PBE run on hexagonal Fe₂Sn₉Sr (P6/mmm, hexagonal) finished: net magnetic moment = 0.4 μB per atom
r²SCAN run on monoclinic GeSi (Cm, monoclinic), +3% shear, axes [010] and [001] finished: computed smallest direct gap = 1.100 eV
PBE+D4 run on rhombohedral GaSeTeTl (R3m, rhombohedral), +2.4% shear, axes [11̄00] and [0001] (remark: doubtful: the cell may not be fully relaxed) finished: energy relative to the unstrained cell = 0.510 meV/atom, shear stress = 0.362 GPa
PBEsol run on cubic Cu (Fm3̄m, cubic) finished: elastic constant C44 = 91.83 GPa [expt.: C44 75.4 GPa (fcc)]
rigid-ion Morse (force field) run on orthorhombic GeO₄Sn (Cmmm, orthorhombic), ε_[001] = +1%, uniaxial finished: volume = 11 Å³ per atom
PBEsol run on anti-NiAs-type NNb (remark: without LO-TO splitting) finished: highest zone-center phonon frequency = 662 cm⁻¹
GW (G0W0 from PBE) run on monoclinic GeIn₂O₇Si (Cm, monoclinic), biaxially strained by -1.5% in the (001) plane finished: computed band gap = 4.4 eV
GFN1-xTB (tight binding) run on zinc-blende GaAs (F-43m), +0.8% uniaxial strain along [110] finished: energy relative to the unstrained cell = 0.340 meV/atom, uniaxial stress, positive in tension = 0.592 GPa
rVV10 run on orthorhombic AlB₃N₄ (Amm2, orthorhombic) finished: lattice constant a = 2.651 Å, lattice constant b = 13.18 Å, lattice constant c = 9.427 Å, density = 2.328 g/cm³, mean distance to the nearest neighbour = 1.518 Å
vdW-DF-cx run on TlAlSb2 (P-4m2) finished: computed band gap = 0.0 eV
LDA run on tetragonal Ge₂SiSn (P4̄m2, tetragonal), biaxially strained by -1% in the (001) plane finished: computed band gap = 0.0 eV
r²SCAN run on orthorhombic AgCo₅F₁₂ (Cmmm, orthorhombic) finished: largest spin moment on one atom = 2.850 μB
LDA run on rock salt AgF (Fm3̄m, cubic), ε = +2.4% along [001], all other strain components zero finished: mean Fermi velocity = 2.286 10⁵ m/s, energy relative to the unstrained cell = 1.554 meV/atom, uniaxial stress, positive in tension = 2.309 GPa
PW91 run on WMo (P2/m) finished: computed band gap = 0.0 eV
PBE run on B2 NiGa (Pm-3m) finished: volume = 12 Å³ per atom [expt.: volume 12.02 Å³/atom (diffraction)]
PBEsol+SOC run on cubic O₂Th (Fm3̄m, cubic) finished: computed smallest direct gap = 4.402 eV [expt.: band gap 5.4 eV (fluorite (cubic), single crystal, spectroscopic ellipsometry)]
GW (G0W0 from PBE) run on c-BN finished: computed smallest direct gap = 10.93 eV [expt.: BN (hexagonal (layered), P63/mmc): smallest direct gap 6.42 eV (film, 300 K, photocurrent excitation spectroscopy)]
LDA (VWN) run on 3R-MoSe₂ (R3m, rhombohedral), biaxially strained by +0.75% in the (0001) plane finished: mean electron effective mass = 0.58 electron masses [expt.: MoSe2 (1H monolayer, P63/mmc): electron mass 0.8 m_e (monolayer, temperature dependence of Shubnikov-de Haas oscillation amplitude)]
MACE-MPA-0 (machine-learned potential) run on orthorhombic BW, ε_[001] = +0.75%, uniaxial finished: volume = 10 Å³ per atom [expt.: unstrained BW (I41/amd): volume 10.27 Å³/atom (diffraction)]
optB86b-vdW run on tetragonal Bi₂GaTl (P4/mmm, tetragonal), biaxially strained by -1% in the (001) plane finished: computed band gap = 0.0 eV
EAM (force field) run on hexagonal Ti₂Zr (P6/mmm, hexagonal), biaxially strained by +1.5% in the (0001) plane finished: lowest optical phonon at the zone centre (negative if imaginary) = -58.59 cm⁻¹
PBE run on MgAgAs-type GePtTi, ε_[001] = +1.6%, uniaxial finished: volume = 18 Å³ per atom
PBEsol run on hexagonal InMo₃Te₃ (P6₃/m, hexagonal), biaxially strained by +1% in the (112̄0) plane finished: volume = 25 Å³ per atom
PBEsol run on Cs3AuTe (P63/mmc), at 4 GPa finished: change in volume = -28.21 %
PBEsol run on orthorhombic AuCuNi₄Sn₂ (Amm2, orthorhombic) finished: volume = 14 Å³ per atom
PBE run on B2 TiZn (Pm-3m) finished: bulk modulus = 113 GPa
PBEsol run on PtS₂Se₄Sn₂, sheet, in-plane strain: +3.2%, biaxial finished: computed band gap = 1.2 eV
WC run on hexagonal C₂HfW₃ (P6₃/mmc, hexagonal), biaxially strained by +2% in the (0001) plane finished: volume = 13 Å³ per atom
PBEsol run on B2 AlNi (Pm-3m) finished: volume = 12 Å³ per atom [expt.: volume 11.96 Å³/atom (diffraction)]
PET-MAD-S 1.6+D3(BJ) (machine-learned potential) run on orthorhombic FeS₂, ε_[001] = -1.6%, uniaxial finished: lowest optical phonon at the zone centre (negative if imaginary) = 203.1 cm⁻¹
r²SCAN run on L12 Pt₃Sn, under 2 GPa finished: volume = 16 Å³ per atom [expt.: Pt3Sn (Pm-3m) at ambient pressure: volume 16.00 Å³/atom (diffraction)]
PBEsol run on InGaAlSb3 (P3m1) (remark: doubtful) finished: shear modulus (Hill average) = 22.64 GPa, Young's modulus (Hill average) = 58.78 GPa, elastic constant C11 = 79.98 GPa, elastic constant C12 = 38.81 GPa, elastic constant C13 = 26.64 GPa, elastic constant C33 = 93.12 GPa